Simulation summary

formula & space group & case & method & remark & result & experiment \\
\hline
K5AgAs2 & R-3m & on the lattice of Rb5AgAs2 & GGA-PBEsol & - & shear modulus (Hill average) 4.91 GPa; Young's modulus (Hill average) 12.87 GPa; elastic constant C11 20.11 GPa; elastic constant C12 10.36 GPa; elastic constant C13 2.09 GPa & - \\
tetragonal Nb-Mo-Ga compound Nb4MoGa & P4/mcc, no. 124 & - & r2SCAN+rVV10 & doubtful: it includes the strain energy of another functional's geometry & formation energy 0.07 eV/atom & - \\
cubic MgBa2SeO6 & Fm-3m, no. 225 & biaxially strained by -2.4% in the (001) plane & r²SCAN & - & onset of strong absorption (10 per μm) 6.424 eV; reflectance at 589 nm 13.72 %; refractive index at 589 nm 2.173; extinction coefficient at 589 nm 0.078; refractive index at 193 nm 2.495; extinction coefficient at 193 nm 0.145 & - \\
AgZn5 & Cmmm & -2.25% uniaxial strain along [010], other dimensions held & vdW-DF-cx & - & density of states within about 0.2 eV of the Fermi level 0.290 states/eV per atom & - \\
α-Bi2SeO5 & Aem2, no. 39 & biaxially strained by +4.5% in the (010) plane & r2SCAN+D3(BJ) & - & theoretical band gap 3.58 eV & - \\
MnCoPt6Ni & Fmm2 & - & PBEsol+DMFT & - & theoretical band gap 0.00 eV & - \\
CaFeAs2O6 & R3 & - & CAM-B3LYP & - & largest spin moment on one atom 4.197 μB; median energy of the optical transitions 10.40 eV & - \\
BaAlBO3F2 & P63/m & - & RS-DDH & - & theoretical band gap 9.92 eV & BaAlBO3F2 (P-62c): optical gap = 7.52 eV (UV absorption edge) \\
trigonal magnesium titanium fluoride MgTiF6 & P-31c, no. 163 & - & HSE06 & - & onset of strong absorption (10 per μm) 6.997 eV; reflectance at 589 nm 4.394 %; refractive index at 589 nm 1.530; extinction coefficient at 589 nm 0.000; refractive index at 193 nm 1.884; extinction coefficient at 193 nm 0.000 & - \\
trigonal titanium nickel boride TiNiB & P-3m1, no. 164 & using the TiAuB cell parameters & GGA-PBEsol & - & density of states within about 0.2 eV of the Fermi level 0.671 states/eV per atom & - \\
monoclinic Pb5SO8 & P2_1/c, no. 14 & biaxially strained by +1% in the (001) plane & optB88-vdW & - & theoretical band gap 2.45 eV & - \\
triclinic ZrSn2Ge3Se12 & P1, no. 1 & - & TPSSh & - & theoretical band gap 1.89 eV & - \\
tetragonal iron aluminum nitride Fe6Al2N & P4/mmm, no. 123 & - & HSE06 & - & magnetic moment 1.33 μB/atom & - \\
CrPd9Ag2 & P4/mmm & spins ferromagnetic & r²SCAN & - & density of states within about 0.4 eV of the Fermi level 1.058 states/eV per atom; spin polarisation near the Fermi level 24.68 %; largest spin moment on one atom 3.380 μB & - \\
tetragonal ordered GeSe0.5Te0.5 & P4/mmm, no. 123 & - & PET-OMat-S (machine-learned potential) & - & lowest optical phonon at the zone centre (negative if imaginary) -113.0 cm⁻¹ & - \\
tetragonal calcium hafnium titanium oxide Ca2HfTiO6 & I4/m, no. 87 & - & r²SCAN & doubtful & electron effective mass 1.06 m_e & - \\
ZrTa2Fe3 & P4/mmm & spins ferromagnetic & HSE06 & - & magnetic moment 0.65 μB/atom & - \\
rhombohedral yttrium scandium oxide YSc3O6 & R-3, no. 148 & - & MACE-MPA-0 (machine-learned potential) & - & volume 13.5 Å³/atom & - \\
triclinic TiZrHf4S2Se10 & P1, no. 1 & biaxially strained by +2% in the (001) plane & MACE-MPA-0+D3(BJ) (machine-learned potential) & - & volume 23.8 Å³/atom & - \\
cubic Zr-Co compound ZrCo5 & F-43m, no. 216 & under uniaxial strain of -1.2% in the [111] direction & GGA-PBEsol & - & lattice constant a 6.609 Å; density 8.879 g/cm³; mean distance to the nearest neighbour 2.445 Å; shortest distance from Zr to its first shell of neighbours 2.730 Å; longest distance from Zr to its first shell of neighbours 2.868 Å; mean transverse strain 0.383 % & - \\
Y2Sc2BiSe3 & Cmmm & - & PET-MAD-S 1.6 (machine-learned potential) & - & shear modulus (Hill average) 38.52 GPa; Young's modulus (Hill average) 98.07 GPa; Poisson's ratio (Hill average) 0.273; longitudinal speed of sound in a polycrystal 4.463 km/s; transverse speed of sound in a polycrystal 2.493 km/s; elastic Debye temperature 286.9 K & - \\
rhombohedral strontium palladium bismuth oxide SrPdBi2O6 & R3, no. 146 & - & r²SCAN & - & lattice constant a 5.921 Å; lattice constant c 14.83 Å; density 7.834 g/cm³; mean distance to the nearest neighbour 2.128 Å & - \\
trigonal NbHf2S3Te3 & P3m1, no. 156 & - & LAK & doubtful: it includes the strain energy of another functional's geometry & formation energy -1.10 eV/atom & - \\
tetragonal hafnium gallium carbide Hf6Ga2C & P4/mmm, no. 123 & - & r2SCAN-L & - & reflectance at 589 nm 51.61 %; refractive index at 589 nm 3.898; extinction coefficient at 589 nm 2.869; refractive index at 193 nm 1.479; extinction coefficient at 193 nm 2.370 & - \\
PbMgSeTe & P4mm & - & r²SCAN & - & density 6.293 g/cm³; mean distance to the nearest neighbour 2.875 Å; lattice constant a 4.321 Å; lattice constant c 12.38 Å; mean distance from the Mg site to its 6 nearest neighbours 3.082 Å & - \\
hexagonal Y-Zn-Al compound YZnAl & P6_3/mmc, no. 194 & biaxially strained by -1.2% in the (0001) plane & r²SCAN & - & theoretical band gap 0.00 eV & - \\
triclinic Ge4RuP4 & P1, no. 1 & under uniaxial strain of -2.25% in the [100] direction & MACE-MPA-0+D3(BJ) (machine-learned potential) & - & volume 17.8 Å³/atom & - \\
rhombohedral ordered Sn0.6Ge0.1Si0.3 & R3m, no. 160 & - & PET-OMAD-S (machine-learned potential) & - & formation energy 0.13 eV/atom & - \\
monoclinic Zr2SOH2Br2 & Pm, no. 6 & [100], [010] shear strain component = +3.6% & DD-r2SCANH & - & theoretical smallest direct gap 3.903 eV; median energy of the optical transitions 7.200 eV & - \\
trigonal Bi2STeH2 & P-3m1, no. 164 & - & LDA & - & density of states within about 0.2 eV of the Fermi level 0.098 states/eV per atom & - \\
tetragonal calcium lutetium oxide Ca2Lu2O5 & P4/mmm, no. 123 & - & HISS+SOC & - & electron effective mass 0.41 m_e & - \\
hexagonal LaSeF & P6_3/mmc, no. 194 & - & GGA-PBEsol & - & theoretical band gap 1.56 eV & band gap = 2.81 eV (powder, diffuse reflectance) \\